First-principles data

rhombohedral MnNi₂Zn₂ (R3̄m)
functional: r2SCAN
mean atomic volume: 12 Å³ per atom

monoclinic Cs₂BaI₄ (Cc)
functional: r2SCAN+rVV10
mean atomic volume: 47 Å³ per atom

pyrophanite (manganese titanate)
functional: r2SCAN
mean atomic volume: 11 Å³ per atom
expt.: volume = 10.89 Å³/atom (diffraction)

orthorhombic Na₂ZnS₂ (Ibam)
functional: HSEsol
mean atomic volume: 21 Å³ per atom

rhombohedral InMo₆S₈ (R3̄)
functional: r2SCAN
mean atomic volume: 19 Å³ per atom

tetragonal LiMn₅Ge₂ (I4̄2d)
functional: r2SCAN
mean atomic volume: 14 Å³ per atom

hexagonal BaS₂ (barium disulfide) (P6₃/mmc)
functional: HSE06+D3
mean atomic volume: 33 Å³ per atom
expt.: BaS2 (C2/c): volume = 29.04 Å³/atom (diffraction)

TlAlF6 (Imma)
functional: r2SCAN
mean atomic volume: 18 Å³ per atom

orthorhombic FeBeB (Pnma)
functional: r2SCAN
mean atomic volume: 8 Å³ per atom

monoclinic titanium monoxide
functional: r2SCAN
mean atomic volume: 11 Å³ per atom
expt.: volume = 10.80 Å³/atom (diffraction)

ZrGeO4 (I41/a)
functional: PBE
mean atomic volume: 11 Å³ per atom
expt.: volume = 10.41 Å³/atom (diffraction)

orthorhombic Cs₂Zn₃TeS₃ (Pna2₁)
functional: HSEsol
mean atomic volume: 27 Å³ per atom